* CdSnSe2 in Pmmn, orthorhombic: sX-LDA calculated E_g^dir 0.902 eV
* zinc molybdate in I41/a, tetragonal, under 4 GPa pressure: r²SCAN calculated E_g^dir 2.128 eV; vs experiment: ZnMoO4 (P2/c) at ambient pressure: band gap 3.17 eV (powder, diffuse reflectance)
* AlGa2PSb2 in P3m1, trigonal: HISS (remark: doubtful) calculated E_g^dir 0.438 eV
* hexagonal lithium peroxide, under biaxial strain of -0.8% in the (0001) plane: HSE calculated E_g^dir 4.235 eV; vs experiment: unstrained LiO (P63/mmc): optical gap 3.0 eV (powder, 295 K, UV/Vis diffuse reflectance)
* aluminum niobate in F-43m, cubic: HSE calculated E_g^dir 6.607 eV
* TaNa3Se4 in I-42m, tetragonal, under 3 GPa pressure: HSE calculated E_g^dir 3.447 eV
* SnPb2Mg2S5 in R3m, rhombohedral, under 4 GPa pressure: HSE calculated E_g^dir 1.106 eV
* GaBNP in Pmc21, orthorhombic, ε_[100] = -3.6%, uniaxial: r2SCAN+rVV10 calculated E_g^dir 0.652 eV
* GaBAs2 in P-4m2, tetragonal: TASK calculated E_g^dir 1.326 eV
* ordered InSBr0.5I0.5 in Pmm2, orthorhombic: r2SCAN0 calculated E_g^dir 3.424 eV
* HfSnSi2O8 in Cmmm, orthorhombic: HSEsol calculated E_g^dir 4.653 eV
* PbSrSb2O4Cl2 in Amm2, orthorhombic: HISS+SOC calculated E_g^dir 4.025 eV, harmonic mean of the directional hole effective masses 2.479 m_e, isotropic shear modulus μ (Hill approximation) 28.97 GPa, polycrystalline Young's modulus (Hill) 74.01 GPa, Voigt-Reuss-Hill Poisson ratio ν_VRH 0.278, aggregate compressional wave velocity V_P 3.958 km/s